{"formula": "lanthanum iron aluminum oxide La₂FeAlO₆", "sg": "No. 148", "case": "-3% uniaxial strain along [0001]", "xc": "PBEsol", "lattice constant a [Å]": 5.412, "lattice constant c [Å]": 12.61, "density [g/cm³]": 7.114, "mean distance to the nearest neighbour [Å]": 2.003, "shortest distance from O to its first shell of neighbours [Å]": 1.884, "longest distance from O to its first shell of neighbours [Å]": 1.912}
{"formula": "TiSi₄C₅", "sg": "No. 160", "xc": "GFN1-xTB (tight binding)", "bulk modulus [GPa]": 193}
{"formula": "Mg₂SnGeO₆", "sg": "No. 146", "xc": "PBEsol", "lattice constant a [Å]": 5.131, "lattice constant c [Å]": 13.85, "density [g/cm³]": 5.299, "mean distance to the nearest neighbour [Å]": 1.958, "shortest distance from Ge to its first shell of neighbours [Å]": 1.881, "longest distance from Ge to its first shell of neighbours [Å]": 1.979}
{"formula": "hafnium zirconium vanadium sulfide HfZrV₂S₈", "sg": "No. 10", "case": "spins ferromagnetic", "xc": "PBE+D3(BJ)", "energy of formation [eV/atom]": -1.25}
{"formula": "InGa2Al3N6", "sg": "Pm", "xc": "HSE06@PBE", "calculated smallest direct gap [eV]": 3.079}
{"formula": "cotunnite-type BaH₂", "xc": "PBE", "volume [Å³/atom]": 18.8, "experiment": "volume = 18.54 Å³/atom (diffraction)"}
{"formula": "Ruddlesden-Popper La₂CoO₄", "sg": "No. 139", "case": "spins ferromagnetic", "xc": "PBEsol", "largest spin moment on one atom [μB]": 1.378, "experiment": "La2CoO4 (phase not stated): ordered moment = 2.9 μB (single crystal, for Co, same in both magnetic phases, not corrected for zero-point reduction, neutron diffraction)"}
{"formula": "tantalum niobium vanadium nitride Ta₂Nb₅VN₈", "sg": "No. 156", "case": "at 12 GPa", "xc": "r²SCAN", "lattice constant a [Å]": 3.083, "lattice constant c [Å]": 23.66, "density [g/cm³]": 8.435, "mean distance to the nearest neighbour [Å]": 1.930, "shortest distance from V to its first shell of neighbours [Å]": 1.824, "longest distance from V to its first shell of neighbours [Å]": 1.889}
{"formula": "chromium boride Cr₅B₃", "sg": "No. 140", "case": "-2.4% uniaxial strain along [001]", "xc": "PET-OMAD-S (machine-learned potential)", "energy relative to the unstrained cell [meV/atom]": 6.705, "uniaxial stress, positive in tension [GPa]": -10.03}
{"formula": "intermetallic Ag₂InSn", "sg": "No. 156", "xc": "PBEsol", "energy of formation [eV/atom]": 0.07}
{"formula": "PAs", "sg": "No. 160", "xc": "r²SCAN", "density [g/cm³]": 4.459, "mean distance to the nearest neighbour [Å]": 2.416, "lattice constant a [Å]": 3.626, "lattice constant c [Å]": 10.39, "mean distance from the P site to its 3 nearest neighbours [Å]": 2.416}
{"formula": "CsCl-type RuAl", "case": "-2.4% biaxial strain in the (001) plane", "xc": "revTPSS", "lowest optical phonon at the zone centre (negative if imaginary) [cm⁻¹]": 338.4}
{"formula": "InGaAlN3", "sg": "P3m1", "case": "-0.75% biaxial strain in the (0001) plane", "xc": "PBE", "energy relative to the unstrained cell [meV/atom]": 1.778, "mean in-plane stress, positive in tension [GPa]": -2.577}
{"formula": "wurtzite SiGe", "sg": "No. 186", "xc": "r²SCAN", "remark": "doubtful: it includes the strain energy of another functional's geometry", "energy of formation [eV/atom]": 0.04}
{"formula": "wurtzite CdTe", "sg": "No. 186", "xc": "TPSS", "energy of formation [eV/atom]": -0.41, "experiment": "CdTe (zincblende, F-43m): formation enthalpy = -22.1 kcal/mol, or -0.479 eV/atom"}
{"formula": "rubidium nickel iodide RbNiI₃", "sg": "No. 194", "xc": "PBE", "density [g/cm³]": 4.560, "mean distance to the nearest neighbour [Å]": 3.017, "lattice constant a [Å]": 8.055, "lattice constant c [Å]": 6.804, "mean distance from the I site to its 2 nearest neighbours [Å]": 2.764}